Computed values

With r²SCAN+rVV10, we obtain for Hf5ZrFeSn2 (Amm2) a formation energy from the elements of -0.33 eV per atom.
Calculations on a neutral lanthanum vacancy in C15 LaAl2 (24-atom supercell) with r2SCAN meta-GGA yield a N(E) within ~0.4 eV of EF of 0.514 states/eV per atom.
Calculations on a (11-20) slab of hexagonal Ag3Cu (P-6m2, hexagonal) (5.6 Å thick film) with r²SCAN+D4 yield a computed bandgap energy of 0.00 eV.
Calculations on tetragonal FeAlGe (P4_2/mmc, tetragonal) with HSE06 hybrid DFT yield a N(E) within ~0.4 eV of EF of 0.383 states/eV per atom.
With AM05, we obtain for the (0001) surface of Ta2Mo3 (R-3m) (13.9 Å film) an electron work function of 3.40 eV.
With PBEsol+DMFT, we obtain for tetragonal MnFe2Ni (P4mm, tetragonal) a largest long-lived d-shell local moment in the paramagnetic state of 1.381 μB, a maximum instantaneous local moment of a d shell of 2.300 μB and a quasi-particle mass in units of the bare band mass of 2.518.
In experiments on CdZn4S5 (alloy, F-43m), the band gap is 3.25 eV (film, 190 nm, optical absorption). Calculations on neutral hydrogen at an interstitial site in monoclinic CdZn4S5 (Cm, monoclinic) (30-atom supercell) with HSE06 hybrid DFT yield a computed largest energy gap near the Fermi level of 2.341 eV, a computed occupied-unoccupied gap of 0.254 eV, a total spin magnetic moment of the cell of 1 μB and a maximum atom-resolved spin moment of 0.181 μB.
With AM05, we obtain for a neutral rubidium vacancy in orthorhombic RbAsO2 (Pbcm, orthorhombic) (32-atom supercell) a total spin magnetic moment of the cell of 1 μB and a maximum atom-resolved spin moment of 0.168 μB.
Calculations on a (001) slab of tetragonal IrIn2O6 (P4_2/mnm, tetragonal) (19.7 Å thick film) with HSE06 hybrid DFT (remark: doubtful) yield a CBM depth below vacuum of 4.85 eV.
In experiments on In2O3 (Ia-3), the electron affinity is 4.5 eV. Calculations on a (11-20) slab of corundum-type In2O3 (5.5 Å thick film) with HSE06 hybrid DFT yield a CBM depth below vacuum of 5.17 eV.
Calculations on germanium substituting for carbon in trigonal Hf6C (P-31m, trigonal) (substituted fraction x = 1/4) with PET-OMat-S (machine-learned potential) yield a ΔE_sub of 3.12 eV.
With r²SCAN+rVV10, we obtain for germanium substituting for nitrogen in w-AlN (substituted fraction x = 1/24) a total spin magnetic moment of the cell of 1 μB and a maximum atom-resolved spin moment of 0.312 μB.
With r2SCAN meta-GGA, we obtain for a neutral Pt-on-Y antisite in YPtAu2 (I-4m2) (36-atom cell) an average outward breathing displacement of the defect's nearest neighbours of -0.051 angstrom and a largest displacement of a host atom of 0.099 angstrom.
With HSE06 hybrid DFT, we obtain for fluorine substituting for oxygen in orthorhombic La2OS2 (Ibam, orthorhombic) (substituted fraction x = 1/6) a computed largest energy gap near the Fermi level of 1.811 eV and a computed occupied-unoccupied gap of 0.000 eV.
With SOGGA, we obtain for a neutral O vacancy in Y6In2NO (Fm-3m) (40-atom cell, from the pure elements) (remark: doubtful: it includes the strain energy of another functional's geometry) an E_form of 6.64 eV.
Calculations on Cr substituting for Nb in KNbO3 (P4mm) (16.7% Cr) with HSE06 hybrid DFT yield a computed largest energy gap near the Fermi level of 2.126 eV, a computed occupied-unoccupied gap of 2.126 eV, a total spin magnetic moment of the cell of 1 μB and a maximum atom-resolved spin moment of 1.073 μB.
With HSE06 hybrid DFT, we obtain for monoclinic Ba4Ag2O (P2_1/m, monoclinic) (remark: doubtful: it includes the strain energy of another functional's geometry) a formation energy from the elements of -0.87 eV per atom.
Calculations on a (100) slab of monoclinic HfAu5 (C2/m, monoclinic) (13.2 Å thick film) with BEEF-vdW yield an electron work function of 5.16 eV.
Calculations on a (100) slab of tetragonal AgCuAl2Se4 (I-42m, tetragonal) (11.2 Å thick film) with PET-OMat-S (machine-learned potential) yield a surface energy of 0.78 J/m2.
Calculations on the (11-20) surface of RbScS2 (R-3m) (11.4 Å film) with DFT-LDA yield a surface energy of 0.66 J/m2.
Measurements on undoped AgZnPS4 (phase not stated) find a band gap of 2.76 eV. With PBEsol+D3(BJ), we obtain for arsenic substituting for phosphorus in tetragonal AgZnPS4 (I-4, tetragonal) (substituted fraction x = 1/5) a computed largest energy gap near the Fermi level of 1.692 eV and a computed occupied-unoccupied gap of 1.692 eV.
With HSE06 hybrid DFT, we obtain for the (100) surface of Ni4Au2Sn7 (C2/m) (19.7 Å film) a N(E) within ~0.2 eV of EF of 0.346 states/eV per atom.
Calculations on Ba5Nb4O15 (P-3m1) with DFT-LDA (remark: doubtful: it includes the strain energy of another functional's geometry) yield a formation energy from the elements of -3.30 eV per atom.
With WC, we obtain for orthorhombic CaMgN12 (F222, orthorhombic) a computed bandgap energy of 2.81 eV.